Computed values

TaRuRhNi [Pmmm] by MACE-MPA-0 (machine-learned potential) -> lowest optical phonon at the zone centre (negative if imaginary) 107.6 cm⁻¹
Au, uniaxial strain ∥ [110]: +1% by MACE-MPA-0 (machine-learned potential) -> energy relative to the unstrained cell 0.299 meV/atom, uniaxial stress, positive in tension 0.510 GPa
Ca2Si3O8 [#12] by SevenNet-0 (machine-learned potential) -> formation energy -2.84 eV per atom
Nb2MoCo [#123] by DFT (r2SCAN) -> volume 15.7 Å³ per atom
CdZn3Se4 [#215] by hybrid DFT (HSE06) -> calculated band gap 2.06 eV [experiment: CdZn3Se4 (alloy, F-43m): band gap = 2.46 eV (film, 15 K, photoluminescence)]
VNi2Al [#225] by BLYP (remark: doubtful: it includes the strain energy of another functional's geometry) -> formation energy -0.38 eV per atom
ZnCd3Te4 [#38] by PET-OMat-S (machine-learned potential) -> volume 34.6 Å³ per atom
Zn2Ga2S5 [P-3m1] by rVV10 -> elastic constant C13 18.68 GPa, elastic constant C33 68.91 GPa, elastic constant C44 14.46 GPa, Poisson's ratio (Hill average) 0.287
GaB4AsP3Sb [#1] by DFT (r2SCAN) -> hole mass (harmonic mean over directions) 0.295 m_e, highest zone-centre vibration of the computed cell 730.0 cm⁻¹, energy of mixing from GaB4P4Sb and GaB4As4Sb in the I-4 structure 2.032 meV/atom
SrNiZnGa [#160], lattice parameters set to SrAgZnGa values by DFT (r2SCAN) -> density of states within about 0.2 eV of the Fermi level 0.581 states/eV per atom, mean Fermi velocity 4.682 10⁵ m/s
CsCl-type YCu by hybrid DFT (HSE06) -> calculated band gap 0.00 eV [experiment: band gap = 0 eV (B2 (CsCl type), a metal, no gap)]
Ni3Au3Ag2 [#42] by r2SCAN+SOC (remark: doubtful) -> net magnetic moment 0.19 μB per atom
Ag2AlBO4 [#82] by DFT (LDA) (remark: doubtful: it includes the strain energy of another functional's geometry) -> formation energy -1.96 eV per atom
InCu2SiS4 [#121] by hybrid DFT (HSE06) -> density of states within about 0.2 eV of the Fermi level 0.216 states/eV per atom
Ir5Pt [#65], -1% biaxial strain parallel to (001) by r2SCAN+SOC -> density of states within about 0.2 eV of the Fermi level 0.949 states/eV per atom
MgHfAgZn [F-43m] by BEEF-vdW (remark: without LO-TO splitting) -> highest zone-center phonon frequency 235 cm⁻¹
CsTiO6Cl [#149], -1.2% biaxial strain parallel to (0001) by DFT (PBEsol) -> energy relative to the unstrained cell 3.375 meV/atom, mean in-plane stress, positive in tension -2.999 GPa
AlSn3Cu2 [Fmm2] by DFT (PBEsol) -> formation energy 0.01 eV per atom
CdZn4S5 [#160], sheared by +5.4% between the [0001] and [11-20] axes by RS-DDH -> calculated band gap 2.90 eV [experiment: CdZn4S5 (alloy, F-43m): band gap = 3.25 eV (film, 190 nm, optical absorption)]
BaPdZn2Si [I4mm] by hybrid DFT (HSE06) -> lowest optical phonon at the zone centre (negative if imaginary) 83.33 cm⁻¹
La2AsS [P4/mmm] by AM05 -> formation energy -1.93 eV per atom
AlGa2AsO7 [#8] by optB88-vdW (remark: doubtful: it includes the strain energy of another functional's geometry) -> formation energy -2.04 eV per atom
Ba2PbF6 [#71], +1.6% equibiaxial strain in (010), other strain components zero by SevenNet-l3i5+D3(BJ) (machine-learned potential) -> energy relative to the unstrained cell 4.202 meV/atom, mean in-plane stress, positive in tension 2.096 GPa
ZrIrSb [#216] by DFT (r2SCAN) -> lowest optical phonon at the zone centre (negative if imaginary) 170.0 cm⁻¹